First-principles data

When monoclinic CuPdTe2Se2 (space group P2/m) (m/n superlattice, m = 3, n = 3) is calculated with r²SCAN, the D(E) averaged from about 0.4 eV below to about 0.4 eV above E_F is 0.532 states/eV per atom. We ran PET-OMat-S (machine-learned potential) on Hf4RuRh3 (space group Amm2) and found that its average volume per atom is 17.7 Å^3/atom. When α-IrV is calculated with RPA@r2SCAN, the ΔH_f is -0.59 eV per atom. When LiBC (space group P63/mmc) is calculated with r²SCAN (remark: doubtful), the direction-averaged hole mass m_h (harmonic mean) is 0.563 m_e. When Zr2Mn2GaGeC2 (space group P-6m2) (1 + 1 superlattice) is calculated with r²SCAN, the D(E) averaged from about 0.4 eV below to about 0.4 eV above E_F is 0.447 states/eV per atom, the spin polarization near the Fermi level is -15.12 % and the highest spin magnetic moment among all atomic sites is 3.237 Bohr magnetons. When Zr4Co4NiPd (space group Pmmn) (2 + 2 superlattice) is calculated with PET-OMat-S (machine-learned potential), the ΔH_f is -0.37 eV per atom. When tetragonal AlTiRu4Nb2 (space group P4/mmm) (m/n superlattice, m = 1, n = 1) is calculated with HSE (remark: doubtful: the average over energy may be far from the value at the Fermi level itself, and can even change the other way), the D(E) averaged from about 0.4 eV below to about 0.4 eV above E_F is 0.371 states/eV per atom. When cubic GaIrFeHf (space group F-43m) is calculated with HSE, the average volume per atom is 14.5 Å^3/atom. When tetragonal RuLaGe (space group P4/nmm) is calculated with GGA-PBEsol, the C33 is 98.86 GPa, the C44 is 18.78 GPa, the Voigt-Reuss-Hill Poisson ratio ν_VRH is 0.295, the aggregate compressional wave velocity V_P is 4.012 km s⁻¹, the aggregate shear-wave velocity V_S is 2.162 km s⁻¹ and the Θ_D (elastic) is 258.8 K. We ran PET-OMat-S (machine-learned potential) on Mg2RuIrZn2 (space group Amm2) (1 + 1 superlattice) and found that its average volume per atom is 15.1 Å^3/atom. We ran SevenNet-l3i5 (machine-learned potential) on monoclinic PtNiLa2Ge4 (space group C2/m) (m/n superlattice, m = 2, n = 2) and found that its isotropic shear modulus μ (Hill approximation) is 27.02 GPa, its E_Hill is 73.42 GPa, its Voigt-Reuss-Hill Poisson ratio ν_VRH is 0.359, its aggregate compressional wave velocity V_P is 3.851 km s⁻¹, its aggregate shear-wave velocity V_S is 1.808 km s⁻¹ and its Θ_D (elastic) is 220.8 K. When trigonal ordered Mo0.5W0.5Al5 (space group P312) (m/n superlattice, m = 1, n = 1) is calculated with EAM (force field), the bulk modulus is 69 GPa. We ran HSE on hexagonal TiS (space group P-6m2) and found that its computed band gap is 0.00 eV. When orthorhombic PtNiGe4 (space group P2_12_12) (m/n superlattice, m = 2, n = 2) is calculated with r²SCAN, the average volume per atom is 16.6 Å^3/atom. We ran GGA-PBEsol on CrB-type VB (space group Cmcm) and found that its average volume per atom is 8.9 Å^3/atom. When it is measured, the volume is 9.16 Å³/atom (295 K, diffraction). We ran HSE12s on monoclinic Ga2AlIr2Y2 (space group Cm) and found that its D(E) averaged from about 0.4 eV below to about 0.4 eV above E_F is 0.405 states/eV per atom.